First-principles data

Formula; Symmetry; System; Functional; Result; experimental value
ordered Ga₀.₇₅Al₀.₂₅As; R3m; ε_[11̄00] = +1%, uniaxial; GGA-PBEsol; "unit-cell edge length a 4.032 angstrom; lattice parameter c 39.16 angstrom; density 4.872 g/cc; mean nearest-neighbor separation 2.453 angstrom; minimum first-shell coordination distance d_min of Ga 2.449 angstrom; longest Ga bond length in the first coordination shell 2.465 angstrom"; -
Bi₂Sb₂SeTe₅; Cm; -; PBE+D3(BJ); "unit-cell edge length a 15.34 angstrom; cell parameter along the b axis 4.225 angstrom; lattice parameter c 9.545 angstrom; density 7.417 g/cc; mean nearest-neighbor separation 2.902 angstrom; conventional unit-cell parameter β 93.73 °"; -
ordered W₀.₁₂₅Mo₀.₈₇₅; P2/m; -2.4% isotropic strain within the (100) plane; DFT-LDA; "unit-cell edge length a 2.773 angstrom; cell parameter along the b axis 8.614 angstrom; lattice parameter c 5.051 angstrom; density 11.95 g/cc; mean nearest-neighbor separation 2.645 angstrom; minimum first-shell coordination distance d_min of W 2.654 angstrom"; -
Cs₂PdI₂F₄; C2/m; +1.2% isotropic strain within the (010) plane; GGA-PBE; "unit-cell edge length a 11.01 angstrom; cell parameter along the b axis 7.360 angstrom; lattice parameter c 8.925 angstrom; density 3.981 g/cc; mean nearest-neighbor separation 2.406 angstrom; minimum first-shell coordination distance d_min of I 2.868 angstrom"; -
K₃Co₂F₉; P6₃/mmc; -; PBE+U; "unit-cell edge length a 5.916 angstrom; lattice parameter c 14.21 angstrom"; -
Zn₂SiO₄ phase II; -; ε_[001] = +1.2%, uniaxial; GGA-PBEsol; "unit-cell edge length a 6.998 angstrom; lattice parameter c 6.515 angstrom; density 4.639 g/cc; mean nearest-neighbor separation 1.738 angstrom; minimum first-shell coordination distance d_min of O 1.649 angstrom; longest O bond length in the first coordination shell 1.649 angstrom"; "unstrained Zn2SiO4 (I-42d): a = 7.007, c = 6.464 Å (diffraction structure refinement); unstrained Zn2SiO4 (willemite, R-3): density = 4 g/cm³ (specific gravity)"
GaAl3P3As; R3m; +1% uniaxial strain along [0001]; GGA-PBEsol; "unit-cell edge length a 3.891 angstrom; lattice parameter c 38.61 angstrom; density 3.135 g/cc; mean nearest-neighbor separation 2.384 angstrom; minimum first-shell coordination distance d_min of P 2.374 angstrom; longest P bond length in the first coordination shell 2.381 angstrom"; -
open-framework Si (Si24); -; at 8 GPa; GGA-PBE; "unit-cell edge length a 3.737 angstrom; cell parameter along the b axis 10.53 angstrom; lattice parameter c 12.31 angstrom; density 2.312 g/cc; mean nearest-neighbor separation 2.285 angstrom; minimum first-shell coordination distance d_min of Si 2.279 angstrom"; "Si (Cmcm): a = 3.818, b = 10.692, c = 12.637 Å (powder X-ray diffraction, on the paper's own axes); Si (Si24, Cmcm) at ambient pressure: density = 2.163 g/cm³"
PrMn₈Co₄; I4/mmm; -; GGA-PBE; "unit-cell edge length a 8.404 angstrom; lattice parameter c 4.703 angstrom"; -
SnSi3O8; P3; +3% biaxial strain in the (0001) plane; GGA-PBEsol; "unit-cell edge length a 5.356 angstrom; lattice parameter c 8.929 angstrom; density 2.477 g/cc; mean nearest-neighbor separation 1.645 angstrom; minimum first-shell coordination distance d_min of O 1.609 angstrom; longest O bond length in the first coordination shell 1.632 angstrom"; -
Cu₂In₂SSe₃; C2; -; DFT-LDA; "unit-cell edge length a 12.67 angstrom; cell parameter along the b axis 5.636 angstrom; lattice parameter c 5.644 angstrom; density 5.756 g/cc; mean nearest-neighbor separation 2.351 angstrom; conventional unit-cell parameter β 116.4 °"; -
AgCuS; Pnma; ε_[010] = +1%, uniaxial; GGA-PBE; "unit-cell edge length a 8.323 angstrom; cell parameter along the b axis 4.065 angstrom; lattice parameter c 6.607 angstrom; density 6.047 g/cc; mean nearest-neighbor separation 2.334 angstrom; minimum first-shell coordination distance d_min of Cu 2.263 angstrom"; unstrained AgCuS (stromeyerite, Cmcm): density = 6.26 g/cm³ (from X-ray cell)